MEAM (force field) gives Ni$_3$Al$_4$ intermetallic (space group C2/m) (+2% uniaxial strain along [010]) (remark: doubtful: it relaxed to a cell whose proportions differ from the given one's by over 8%) a volume of 14 Å³ per atom.
DFT-PBE predicts that the lanthanum cadmium indium carbide La$_6$CdInC$_2$ (space group P4/mmm) (+2.4% biaxial strain in the (110) plane, other dimensions held) has a density of states within about 0.2 eV of the Fermi level of 0.956 states/eV per atom.
DFT-PBEsol gives ZrNbRe2 (space group C2/m) a density of states within about 0.2 eV of the Fermi level of 0.555 states/eV per atom and a mean Fermi velocity of 6.133 10⁵ m/s.
LDA+U gives SrCaTiSnO$_6$ (space group Pmmm) a hole mass (harmonic mean over directions) of 1.078 m_e.
PBE+U gives the nickel vanadium aluminum oxide NiVAlO$_4$ (space group Imma) a net magnetic moment of 0.0 μB per atom.
DFT-r2SCAN gives a sheet of aluminum chloride (AlCl₃) a calculated band gap of 6.4 eV.
DFT-PBE gives Ga$_4$NP$_3$ (space group R3m) a volume of 19 Å³ per atom.
DFT (LDA) predicts that ScGaN2 (space group P4/mmm) has a formation energy of -1.2 eV per atom.
LDA+U gives ordered K$_{0.5}$Na$_{0.5}$HTe (space group Pm) a mean electron effective mass of 0.27 electron masses.
HSE06@PBE predicts that the indium aluminum oxide InAlO$_3$ (space group R3c) (on the lattice of GaAlO3) has a calculated smallest direct gap of 4.600 eV.
DFT-r2SCAN predicts that ordered Cd$_{0.5}$Mg$_{0.5}$Ga$_2$O$_4$ (space group F$\bar{4}$3m) (+2% biaxial strain in the (001) plane) has a calculated smallest direct gap of 2.727 eV.
WC gives Fe (space group Im-3m) (started as Fmmm) a net magnetic moment of 2.0 μB per atom. In the lab, it shows a saturation moment per atom of 2.22 μB (ground state).
HSE06@PBE gives ordered Mg$_{0.25}$Zn$_{0.75}$O (space group Pm) a calculated band gap of 3.1 eV. When Mg0.25Zn0.75O (alloy, P63mc) is measured, the band gap is 3.83 eV (film, optical absorption).
PET-OMat-S (machine-learned potential) predicts that PbLi$_6$Sc intermetallic (space group R$\bar{3}$m) has a volume of 20 Å³ per atom.
EAM (force field) gives TiAl (space group P-6m2) a lowest optical phonon at the zone centre (negative if imaginary) of 87.18 cm⁻¹.
DFT-PBEsol predicts that Nb$_2$CN (space group R$\bar{3}$m) (+1.6% uniaxial strain along [0001]) has a density of states within about 0.2 eV of the Fermi level of 0.319 states/eV per atom, a mean Fermi velocity of 7.158 10⁵ m/s, an energy relative to the unstrained cell of 3.475 meV/atom and a uniaxial stress, positive in tension of 6.372 GPa.
PET-OMat-S (machine-learned potential) gives a 2D form of ZrSeTe a mean in-plane Young's modulus of the sheet of 44.36 N/m.
DFT (LDA) gives a 2D form of gallium telluride GaTe (-2% biaxial strain in its plane) an ionization potential of 5.5 eV.
TPSS predicts that Hg$_2$AsF (space group P3m1) has a density of states within about 0.2 eV of the Fermi level of 0.279 states/eV per atom and a mean Fermi velocity of 6.613 10⁵ m/s.
DFT-PBEsol predicts that CaPd$_5$ intermetallic (space group P6/mmm) (remark: without LO-TO splitting) has a highest zone-center phonon frequency of 282 cm⁻¹.
PET-OMat-S (machine-learned potential) gives PdAu$_2$In$_3$ intermetallic (space group R3m) a formation energy of -0.2 eV per atom.
DFT-PBEsol gives B2 YAg a volume of 23 Å³ per atom. Experimentally, it has a volume of 23.70 Å³/atom (diffraction).
DFT-r2SCAN predicts that chalcopyrite CuGaSe$_2$ (space group I$\bar{4}$2d) (+2.4% biaxial strain in the (001) plane) has an energy relative to the unstrained cell of 6.308 meV/atom and a mean in-plane stress, positive in tension of 1.913 GPa.
DFT-PBE predicts that the rhodium iridium oxide RhIr$_3$O$_8$ (space group Cmmm) (+1.12% shear strain between [001] and [010]) has a density of states within about 0.4 eV of the Fermi level of 0.492 states/eV per atom, an energy relative to the unstrained cell of 0.446 meV/atom and a shear stress of 1.177 GPa.